First-principles data

r2SCAN-L predicts that rhombohedral CaMgS2 (R-3m) has an E_f of -2.0 eV atom⁻¹.
r²SCAN gives orthorhombic Be4Te3O (Amm2) a reflectance R at λ = 589 nm of 22.51 %, a refractive index at 589 nm of 2.795, a k at 589 nm of 0.157, a refractive index at 193 nm of 2.307 and a k at 193 nm of 2.459.
GGA-PBEsol gives monoclinic CdPb3Se4 (C2/m) a frequency of the lowest Γ-point optical mode (negative values denote imaginary frequencies) of 47.80 cm⁻¹.
AM05 gives CGe2Si5 (I-42m) (remark: without LO-TO splitting) a highest Γ-point phonon frequency of 666 cm⁻¹.
PBE0 gives monoclinic Mg6SSe2Te3 (Pm) ((100) in-plane biaxial strain of +2.4%, no out-of-plane cell relaxation) a computed electronic band gap of 3.4 eV.
GGA-PBEsol predicts that rhombohedral Ga3RuZn2 (R-3m) has a mean atomic volume of 15 A^3/atom.
HSE predicts that SrCdZn (P4/nmm) has an elastic constant C33 of 43.17 GPa, an elastic constant C44 of 20.31 GPa, a polycrystalline Poisson's ratio ν (Hill average) of 0.280, a polycrystalline longitudinal sound velocity of 3.189 km/s, an isotropic aggregate V_S of 1.764 km/s and an elastic Debye temperature θ_D of 192.0 K.
DFT-LDA gives CuAl2AsSe2 (I-4m2) a K_0 of 78 GPa.
rSCAN gives tetragonal Ag2IrHf (P4/mmm) a DOS near E_F (about ±0.2 eV) of 0.748 states/eV per atom and an average Fermi velocity of 3.651 10⁵ m/s.
PET-OMat-S+D3(BJ) (machine-learned potential) predicts that cubic CeO2 has a lattice thermal conductivity (κ_xx + κ_yy + κ_zz)/3 at 300 K of 14.84 W/m-K and a lattice thermal conductivity (κ_xx + κ_yy + κ_zz)/3 at 300 K with one isotope per element of 14.86 W/m-K. Measurements on it find a thermal conductivity of 14.1 W/(m K) (polycrystal, 95% dense, 295 K).
HSE predicts that cubic WN (Pm-3m) (biaxial ε_∥ = -2%, (001) plane) has a computed electronic band gap of 0.0 eV.
MVS predicts that orthorhombic TlRbGeCl5Br (Imm2) has a conduction-band effective mass of 0.61 m_0.
SevenNet-l3i5 (machine-learned potential) gives tetragonal Y2La2Ge2O (I4/mmm) an elastic constant C44 of 18.03 GPa, a polycrystalline Poisson's ratio ν (Hill average) of 0.355, a polycrystalline longitudinal sound velocity of 4.497 km/s, an isotropic aggregate V_S of 2.130 km/s and an elastic Debye temperature θ_D of 245.7 K.
BEEF-vdW predicts that trigonal Mo2TaS5Se (P3m1) has a DOS near E_F (about ±0.2 eV) of 0.290 states/eV per atom.
SevenNet-0 (machine-learned potential) predicts that orthorhombic CuNiPtSc (Pmmm) has a K_0 of 140 GPa.
r²SCAN gives AlLaPt (P4/nmm) an E_f of -1.1 eV atom⁻¹.
PET-OMAD-S (machine-learned potential) predicts that rhombohedral Hg4MgSeTe4 (R3m) has a G_H of 11.28 GPa, an E_VRH of 30.99 GPa, an elastic constant C11 of 60.44 GPa, an elastic constant C12 of 33.99 GPa, an elastic constant C13 of 28.88 GPa and an elastic constant C33 of 64.01 GPa.
HSE gives tetragonal AgKC2 (P4/mmm) (biaxial ε_∥ = -2.25%, (110) plane) an a-axis length of 4.280 Å, a lattice constant c of 5.197 Å, a crystal density of 2.983 g/cm3, a mean nearest-neighbour distance of 1.871 Å, a minimum first-shell coordination distance d_min of K of 3.045 Å and a distance from potassium to the furthest atom in its first coordination sphere of 3.131 Å.
PET-MAD-S 1.6 (machine-learned potential) gives tetragonal AgScS2 (P-421m) an E_f of -1.4 eV atom⁻¹.
DD-RSH-CAM predicts that rhombohedral RbClF2 (R-3m) (at the lattice parameters of KClF2) has a computed electronic band gap of 9.1 eV.
HSE predicts that orthorhombic AlIn2BP4 (Amm2) has a frequency of the lowest Γ-point optical mode (negative values denote imaginary frequencies) of 60.75 cm⁻¹.
r2SCAN+D4 predicts that triclinic AlInAg2SeS3 (P1) has a computed smallest direct gap of 1.455 eV.
r²SCAN predicts that PtAuIn (Imma) has an E_f of -0.4 eV atom⁻¹.
r²SCAN predicts that GaAl3P2Bi2 (R3m) (remark: without LO-TO splitting) has a highest Γ-point phonon frequency of 426 cm⁻¹.